Calculated properties

With GGA-PBEsol, we obtain for PbGe$_{3}$Se$_{2}$Te$_{2}$ (C2/m, No. 12) a calculated smallest direct gap of 0.231 eV.
With HSEsol, we obtain for β-LaSc$_{3}$B$_{4}$O$_{12}$ (R32, No. 155) a calculated smallest direct gap of 6.534 eV.
In experiments on Cs2PtCl6 (Fm-3m), the optical gap is 2.16 eV (powder). With GW (G0W0@PBE), we obtain for vacancy-ordered double perovskite cesium chloroplatinate a calculated smallest direct gap of 4.368 eV.
When unstrained Ga0.5In0.5As (alloy, F-43m) is measured, the band gap is 0.81 eV. Calculations on InGaAs2 (P3m1) (-0.75% biaxial strain in the (11-20) plane) with HSE (remark: doubtful: the step to a band edge, which was taken from another method's bands, may not hold here) yield a calculated smallest direct gap of 0.426 eV.
In the lab, TiO2 (anatase, I41/amd) at ambient pressure shows a smallest direct gap of 3.5 eV. Calculations on titania (P4$_{2}$/nmc, No. 137) (at p = 16 GPa) with PBEsol+U yield a calculated smallest direct gap of 2.748 eV.
With PW91, we obtain for BaCaTi$_{2}$O$_{6}$ (P4/mmm, No. 123) (using the BaSrTi$_{2}$O$_{6}$ cell parameters) a calculated smallest direct gap of 1.811 eV.
With HSE06@PBE, we obtain for Ga$_{4}$Te$_{2}$SeS (P3m1, No. 156) a calculated smallest direct gap of 0.524 eV.
With HSE06@PBE, we obtain for CsH2AsO4 (P21) a calculated smallest direct gap of 5.780 eV.